Nb3AsP2 (Imm2, No. 44)
functional: DFT (PBEsol)
enthalpy of formation: -1.0 eV per atom

AgBiPCl (R3m, No. 160), 2D form, 1L
functional: r2SCAN+D3(BJ)
enthalpy of formation: -0.1 eV per atom

NaLiGa8 (C2/m)
functional: r2SCAN+D3(BJ)-ATM
remark: doubtful: it includes the strain energy of another functional's geometry
enthalpy of formation: -0.2 eV per atom

Ge4SSe3 (Pm, No. 6)
functional: PW91
remark: doubtful: it includes the strain energy of another functional's geometry
enthalpy of formation: -0.2 eV per atom

HfCoNiSi2 (I-4m2)
functional: DFT (PBE)
remark: doubtful: it includes the strain energy of another functional's geometry
enthalpy of formation: -0.7 eV per atom

WMoTe4 (Cm, No. 8), 2D form, 1L
functional: DFT-LDA
remark: doubtful: it includes the strain energy of another functional's geometry
enthalpy of formation: -0.1 eV per atom

δ′-Ti2N (I4_1/amd, No. 141)
functional: PET-OMAD-S (machine-learned potential)
enthalpy of formation: -1.5 eV per atom
observed: Ti2N (P42/mnm): formation enthalpy -397.4 kJ/mol (handbook value quoted as experimental)

VNi3Te8 (C2/m, No. 12), 2D form, 1L
functional: rVV10
enthalpy of formation: 0.0 eV per atom

SrCaTiSnO6 (Pmmm, No. 47)
functional: MACE-MPA-0+D3(BJ) (machine-learned potential)
enthalpy of formation: -2.9 eV per atom

Mg4AsBr3Cl2 (P-62m, No. 189)
functional: DFT-LDA
enthalpy of formation: -1.5 eV per atom

Cd3Ga2SnO8 (Cm)
functional: SevenNet-0+D3(BJ) (machine-learned potential)
enthalpy of formation: -1.5 eV per atom

spinel CdGa2O4
functional: DFT (PBEsol)
enthalpy of formation: -1.7 eV per atom
observed: formation enthalpy -2.007 eV/atom (298 K, Kubaschewski's thermochemical tables)

Zr2SnMoTe8 (P2/m)
functional: vdW-DF
remark: not the ground state; doubtful: it includes the strain energy of another functional's geometry
enthalpy of formation: -0.5 eV per atom

In3GaAs2Sb2 (Fmm2, No. 42)
functional: DFT (PBE)
enthalpy of formation: -0.2 eV per atom

Sb4Se3Te2S (Cm, No. 8)
functional: r2SCAN+D4
remark: doubtful: it includes the strain energy of another functional's geometry
enthalpy of formation: -0.2 eV per atom

CsKAgBiI5Br (Imm2, No. 44)
functional: DFT (PBEsol)
enthalpy of formation: -1.0 eV per atom

HfZr3C2N2 (Cm)
functional: DFT (PBE)
enthalpy of formation: -1.4 eV per atom

TiIrBr6 (C2, No. 5)
functional: DFT-LDA
remark: doubtful: it includes the strain energy of another functional's geometry
enthalpy of formation: -1.0 eV per atom

HfZrGe2O8 (I-4m2, No. 119)
functional: DFT (PBE)
enthalpy of formation: -2.6 eV per atom

Pt10In2AsP (Pmmm, No. 47)
functional: DFT (PBEsol)
enthalpy of formation: -0.4 eV per atom

Bi2Sb4Se3Te6 (C2/m, No. 12)
functional: PET-OMat-S+D3(BJ) (machine-learned potential)
enthalpy of formation: -0.2 eV per atom

LaB5P (P4mm)
functional: revPBE
remark: doubtful: it includes the strain energy of another functional's geometry
enthalpy of formation: -0.1 eV per atom

K2TaNbO6 (P4mm, No. 99)
functional: MACE-MPA-0 (machine-learned potential)
enthalpy of formation: -2.7 eV per atom

Cs2PbSnIBr5 (Pmmm, No. 47)
functional: DFT (PBEsol)
enthalpy of formation: -1.3 eV per atom